{"compound": "Ge2Sc2STe4", "space_group": "#8", "method": "r2SCAN meta-GGA", "formation energy from the elements [eV per atom]": -0.84}
{"compound": "Li4AgInSn2", "space_group": "R-3m", "method": "DFT (PBE)", "formation energy from the elements [eV per atom]": -0.32}
{"compound": "Zr2GeSiO8", "space_group": "#12", "method": "vdW-DF-C09", "formation energy from the elements [eV per atom]": -2.94}
{"compound": "Ti3MoSi3Ge", "space_group": "#25", "method": "DFT-LDA", "remark": "doubtful: it includes the strain energy of another functional's geometry", "formation energy from the elements [eV per atom]": -0.48}
{"compound": "W3MoSi8", "space_group": "#10", "method": "PET-OMat-S (machine-learned potential)", "formation energy from the elements [eV per atom]": -0.37}
{"compound": "Mo2SSe3", "space_group": "#156", "method": "PBE+D3(BJ)", "formation energy from the elements [eV per atom]": -0.76}
{"compound": "HfPt2Te6", "space_group": "#12", "method": "PBE+D3(BJ)", "formation energy from the elements [eV per atom]": -0.44}
{"compound": "Sn3SeTe2", "space_group": "C2/m", "method": "PET-MAD-S 1.6 (machine-learned potential)", "formation energy from the elements [eV per atom]": -0.32}
{"compound": "Rb2SnCl6", "space_group": "#225", "method": "MACE-MPA-0+D3(BJ) (machine-learned potential)", "formation energy from the elements [eV per atom]": -1.76, "lab value": "formation enthalpy = -1529 kJ/mol (powder, 298 K, solution calorimetry)"}
{"compound": "RbYCdN2", "space_group": "#46", "method": "DFT (PBE)", "remark": "doubtful: it includes the strain energy of another functional's geometry", "formation energy from the elements [eV per atom]": -0.41}
{"compound": "PtCuAl2", "space_group": "#156", "method": "SevenNet-0 (machine-learned potential)", "formation energy from the elements [eV per atom]": -0.30}
{"compound": "BaCO3", "space_group": "P63/mmc", "method": "SCAN", "remark": "doubtful: it includes the strain energy of another functional's geometry", "formation energy from the elements [eV per atom]": -2.39, "lab value": "BaCO3 (Pnma): formation enthalpy = -1218.8 kJ/mol (298 K)"}
{"compound": "Al2PAs", "space_group": "#216", "method": "DFT (PBEsol)", "formation energy from the elements [eV per atom]": -0.50}
{"compound": "Ge2BiSbSe5", "space_group": "#8", "method": "DFT (PBE)", "remark": "doubtful: it includes the strain energy of another functional's geometry", "formation energy from the elements [eV per atom]": -0.23}
{"compound": "ZrAg2", "space_group": "#139", "method": "DFT (PBE)", "formation energy from the elements [eV per atom]": -0.07}
{"compound": "HfCrN2", "space_group": "#164", "method": "MACE-MPA-0 (machine-learned potential)", "formation energy from the elements [eV per atom]": -0.86}
{"compound": "CaPbV2O6", "space_group": "#38", "method": "PBE+U", "formation energy from the elements [eV per atom]": -2.51}
{"compound": "BaPbSn2O6", "space_group": "#38", "method": "optB88-vdW", "formation energy from the elements [eV per atom]": -2.07}
{"compound": "TiMoSe2S2", "space_group": "P-6m2", "method": "PET-MAD-S 1.6 (machine-learned potential)", "remark": "doubtful: it includes the strain energy of another functional's geometry", "formation energy from the elements [eV per atom]": -1.02}
{"compound": "Mg2SnSiAs4", "space_group": "C2", "method": "revTPSS", "remark": "doubtful: it includes the strain energy of another functional's geometry", "formation energy from the elements [eV per atom]": -0.33}
{"compound": "GaCN2", "space_group": "#194", "method": "PET-OMAD-S (machine-learned potential)", "formation energy from the elements [eV per atom]": 0.13}
{"compound": "La2RuScO6", "space_group": "#87", "method": "DFT (PBEsol)", "formation energy from the elements [eV per atom]": -2.90}
{"compound": "LuNbO4", "space_group": "#13", "method": "WC", "remark": "doubtful: it includes the strain energy of another functional's geometry", "formation energy from the elements [eV per atom]": -3.39}
{"compound": "Co4IrSi10", "space_group": "C2/m", "method": "MACE-MPA-0 (machine-learned potential)", "formation energy from the elements [eV per atom]": -0.48}
{"compound": "B2 RuTi", "space_group": "#221", "method": "SCAN", "formation energy from the elements [eV per atom]": -0.94, "lab value": "formation enthalpy = -154 kJ/mol (calorimetry)"}
{"compound": "ZrHf3O8", "space_group": "#10", "method": "DFT (PBE)", "formation energy from the elements [eV per atom]": -3.42}
{"compound": "CaPt5", "space_group": "P6/mmm", "method": "MACE-MPA-0 (machine-learned potential)", "formation energy from the elements [eV per atom]": -0.53}
{"compound": "CsGeBr2I", "space_group": "Amm2", "method": "DFT (PBEsol)", "formation energy from the elements [eV per atom]": -1.18}
{"compound": "alpha-MoB2", "space_group": "P6/mmm", "method": "PET-OMat-S (machine-learned potential)", "formation energy from the elements [eV per atom]": -0.30, "lab value": "formation enthalpy = -96.2 kJ/mol (hexagonal, 298 K)"}
{"compound": "RuCo7", "space_group": "#123", "method": "SevenNet-l3i5 (machine-learned potential)", "formation energy from the elements [eV per atom]": 0.05}
{"compound": "ZrNbSiGe", "space_group": "#47", "method": "BLYP", "remark": "doubtful: it includes the strain energy of another functional's geometry", "formation energy from the elements [eV per atom]": -0.15}
{"compound": "Ga3PAsSb", "space_group": "P3m1", "method": "PET-MAD-S 1.6 (machine-learned potential)", "formation energy from the elements [eV per atom]": -0.35}